Computed values

## BaCaPd2Al4 (space group Amm2, orthorhombic)
BEEF-vdW results
computed VBM–CBM gap: 0.00 eV

## orthorhombic MgSiN2 (space group Pna21), -2.4% uniaxial strain along [100]
GGA-PBEsol results
remark: without LO-TO splitting
ω_max(Γ): 950 cm^-1
lab value: unstrained MgSiN2 (wurtzite-derived orthorhombic, Pna21): highest zone-centre phonon 1026 cm⁻¹ (powder, Raman)

## MgMoN2 (space group P63/mmc), +2% uniaxial strain along [0001]
TM results
computed minimum direct band gap: 1.769 eV

## AgCu2AsO4 (space group I-42m, tetragonal)
GGA-PBEsol results
N(E) within ~0.2 eV of E_F: 0.812 states/eV per atom

## ordered Mg1.5Zn0.5Ag (space group Cmmm, orthorhombic)
HSE results
computed VBM–CBM gap: 0.00 eV

## monoclinic Cu2GeS3, (010) in-plane biaxial strain of +1.5%
M06-SX results
computed minimum direct band gap: 1.448 eV
lab value: unstrained Cu2GeS3 (Cc): band gap 1.65 eV (powder, 295 K, quantum-efficiency edge)

## SiSe2 (space group I-42d, tetragonal), at 1.5 gigapascals
PET-OMAD-S (machine-learned potential) results
lowest zone-center optical phonon frequency (negative if imaginary): 70.56 cm^-1
orientation-averaged phonon thermal conductivity at 300 K: 3.829 W m⁻¹ K⁻¹
phonon thermal conductivity perpendicular to the c-axis at 300 K: 3.313 W m⁻¹ K⁻¹
c-axis lattice thermal conductivity at 300 K: 4.859 W m⁻¹ K⁻¹
directionally averaged lattice thermal conductivity at 300 K without isotope scattering: 3.963 W m⁻¹ K⁻¹

## SrCa2Ga2As4 (space group C2/m, monoclinic)
HISS results
computed minimum direct band gap: 1.038 eV

## Mo4ZnGaC2 (space group P-6m2, hexagonal)
GGA-PBEsol results
cell volume per atom: 13.0 Å3/atom

## BaIr2Ru (space group R3m), on the lattice of BaIr2Ni
vdW-DF-C09 results
N(E) within ~0.2 eV of E_F: 1.214 states/eV per atom
⟨v_F⟩: 2.511 10⁵ m/s

## RbCl2 (space group I4/mmm, tetragonal)
WC results
E_form: -1.40 eV atom⁻¹

## Na2YSbSe4 (space group P2/m, monoclinic)
GGA-PBEsol results
shear sound speed (polycrystalline): 2.275 km s⁻¹
Debye temperature Θ_D from the average sound velocity: 256.5 K

## Na2Li2SSe (space group P4mm, tetragonal)
GGA-PBEsol results
effective mass of electrons: 0.27 m0

## Fe3Al (space group Fm-3m), -1% biaxial strain in the (001) plane
HSE results
remark: doubtful: the run may have ended in a false, metastable or unconverged electronic or spin state
lowest zone-center optical phonon frequency (negative if imaginary): 163.1 cm^-1

## TiV2Mo9 (space group Immm)
GGA-PBEsol results
bulk elastic modulus: 254 GPa

## Mn2Al2Ge (space group P-3m1)
r²SCAN results
ρ_calc: 5.165 g cm⁻³
average nearest-neighbor distance ⟨d_NN⟩: 2.509 Å
a-axis lattice constant: 4.136 Å
cell parameter along the c axis: 5.132 Å
average distance from the Mn site to its 11 nearest neighbors: 2.620 Å

## CoCrF6 (space group R-3)
PET-OMat-S (machine-learned potential) results
remark: not the ground state; without LO-TO splitting
ω_max(Γ): 699 cm^-1

## ordered Si0.5Ge0.125Sn0.375 (space group R3m, rhombohedral)
GGA-PBEsol results
single-crystal elastic constant C33: 119.9 GPa
single-crystal elastic constant C44: 28.48 GPa
VRH Poisson's ratio: 0.296
Vickers hardness (empirical model): 4.209 GPa
speed of sound (longitudinal, polycrystalline): 4.657 km s⁻¹
shear sound speed (polycrystalline): 2.505 km s⁻¹

## VS2 (space group R3m, rhombohedral)
rVV10 results
net spin moment: 0.29 μB/atom

## Ti3S3Se2Te (space group R3, rhombohedral), at 1.5 gigapascals
r2SCAN+D3(BJ) results
N(E) within ~0.2 eV of E_F: 0.258 states/eV per atom

## V3TiC4 (space group Cmmm)
MACE-MPA-0 (machine-learned potential) results
cell volume per atom: 9.2 Å3/atom

## LiFeF6 (space group P312, trigonal)
r²SCAN results
remark: without LO-TO splitting
ω_max(Γ): 683 cm^-1

## InGaTe3 (space group Cmc21), +3% uniaxial strain along [100]
PET-MAD-S 1.6+D3(BJ) (machine-learned potential) results
cell volume per atom: 32.0 Å3/atom

## Li2GeS3 (space group Cc)
M06-2X results
computed VBM–CBM gap: 6.32 eV